Calculated properties

Mg2 Po1 Te1 (#122); evGW0 from PBE; least direct gap by evGW0 3.14 eV
MoC on 2.2 nm HfO2 and 1 nm SiO2, cap plane with 2 Y, contact plane with 1 Ta and 3 Ti; PBE; work of separation 5.26 J/m²
YGeBr2Cl3 (P21/m); r2SCAN+D4; formation energy -1.73 eV per atom
Se2 Sr1 Tl2 Xe1 (#166); rev-vdW-DF2; magnetic moment 0.00 μB per atom
Cd1 Gd2 Mg2 Ni2 (#65); r2SCAN; formation energy -0.26 eV per atom
YbPtAl (Pnma); r2SCAN; magnetic moment 0.00 μB per atom
Al1 Li3 P2 (#64); r2SCAN; formation energy -0.86 eV per atom
As1 Li1 (#14); HSE06; calculated band gap 0.99 eV
As1 Cu1 Mg1 (#216); r2SCAN; volume 16.9 Å³ per atom; vs expt.: As1 Cu1 Mg1 (P4/nmm): volume 16.31 Å³/atom (diffraction)
TiC/AlN/GaN heterostructure under +0% strain with an 11-monolayer barrier and In in channel monolayer 5; LDA (remark: planes in order from the GaN); sheet density 17.8 10¹²/cm²; mean barrier height 2.24 eV; least buckling of a nitride plane 0.55 Å; depth of the electron gas 9.56 Å; subband splitting 0.876 eV
monoclinic Ga2O3; r2SCAN+rVV10; magnetic moment 0.00 μB per atom
Ni5 S8 (#216), (111) face, spin-restricted; PBE; surface energy 0.50 J/m²
Na2PbF6 (Immm); r2SCAN+rVV10; volume 12.6 Å³ per atom
Er2NiTe2 (P-4m2); r2SCAN; formation energy -1.06 eV per atom
anti-ThCr2Si2-type La2BiO2, (103) face; r2SCAN+rVV10; work function 2.91 eV
Be-doped GaP (10^18.3 cm⁻³) grown at 900 °C with an anion share of 0; HSE (33% exact exchange) defect calculations; acceptor level 0.0392 eV